First-principles data

We ran PET-OMAD-S (machine-learned potential) on Al1 Ga3 P1 Sb3 (#8) and found that its formation energy is -0.2 eV/atom.
When Cl1 I1 Li1 Na1 (#123) is calculated with revPBE, the formation energy is -1.6 eV/atom.
When Pd3Bi2Se2 (R-3m) is calculated with GGA-PBEsol, the formation energy is -0.3 eV/atom.
We ran SCAN on Mg2 Pb1 Se3 (#164) (remark: doubtful: it includes the strain energy of another functional's geometry) and found that its formation energy is -1.1 eV/atom.
When Ge1 Ir2 Si2 (#139) is calculated with MACE-MPA-0 (machine-learned potential), the formation energy is -0.3 eV/atom.
We ran GGA-PBE on Hf2 O8 Si1 Zr1 (#3) and found that its formation energy is -3.2 eV/atom.
When Ti4C3N (Pm-3m) is calculated with r²SCAN, the formation energy is -1.3 eV/atom.
When Ge1 Ni1 Pt1 Si1 (#6) is calculated with r²SCAN (remark: doubtful: it includes the strain energy of another functional's geometry), the formation energy is -0.5 eV/atom.
When Ga1 In1 P1 Sb1 (#156) is calculated with GGA-PBEsol, the formation energy is -0.1 eV/atom.
We ran PET-OMAD-S (machine-learned potential) on Ca1 Pb3 S2 Se2 (#166) and found that its formation energy is -0.9 eV/atom.
We ran BLYP on Au3 Cu5 Sn8 (#6) (remark: doubtful: it includes the strain energy of another functional's geometry) and found that its formation energy is 0.1 eV/atom.
We ran r²SCAN on Co1 Fe1 Mn1 Pd1 (#99) (remark: doubtful: it includes the strain energy of another functional's geometry) and found that its formation energy is 0.0 eV/atom.
We ran LAK on Bi1 Cu2 In1 O4 (#10) (remark: doubtful: it includes the strain energy of another functional's geometry) and found that its formation energy is -1.3 eV/atom.
When cubic perovskite PbTiO3 (relaxed from Pm-3m) is calculated with TPSS (remark: doubtful: it includes the strain energy of another functional's geometry), the formation energy is -2.4 eV/atom. In experiments on PbTiO3 (distorted CaTiO3 type, P4mm), the formation enthalpy is -286.5 kcal/mol (298 K).
When In4AlP4As (Imm2) is calculated with PET-OMat-S (machine-learned potential), the formation energy is -0.3 eV/atom.
When NaI (Fm-3m) is calculated with r²SCAN+D4, the formation energy is -1.7 eV/atom. As measured, it has a formation enthalpy of -288 kJ/mol (298 K).
We ran PBE+U on Cd1 Mn1 O6 Si2 (#15) and found that its formation energy is -2.6 eV/atom.
When S1 Se1 Sn2 (#31) is calculated with rev-vdW-DF2, the formation energy is -0.5 eV/atom.
When Ge3 O8 Ti1 (#12) is calculated with GGA-PBEsol, the formation energy is -2.1 eV/atom.
When TiZrO4 (R-3m) is calculated with SevenNet-0+D3(BJ) (machine-learned potential), the formation energy is -3.1 eV/atom. As measured, TiZrO4 (orthorhombic alpha-PbO2 type, disordered, Pbcn) has a formation enthalpy of -2015 kJ/mol, or -3.481 eV/atom (powder, 298 K, oxide-melt solution calorimetry with tabulated oxide enthalpies).
We ran r²SCAN on As1 Fe1 (#194) (remark: doubtful: it includes the strain energy of another functional's geometry) and found that its formation energy is 0.0 eV/atom. Experimentally, As1 Fe1 (westerveldite, Pnma) has a formation enthalpy of -43.51 kJ/mol, or -0.2255 eV/atom (298.15 K).
We ran rev-vdW-DF2 on Al2Ga3N3Sb2 (R3m) and found that its formation energy is -0.2 eV/atom.
When Cl2 H1 Na1 Zn1 (#47) is calculated with SevenNet-0 (machine-learned potential), the formation energy is -1.0 eV/atom.
We ran r²SCAN+D4 on Au4 Ga4 S1 Se7 (#156) (remark: doubtful: it includes the strain energy of another functional's geometry) and found that its formation energy is -0.2 eV/atom.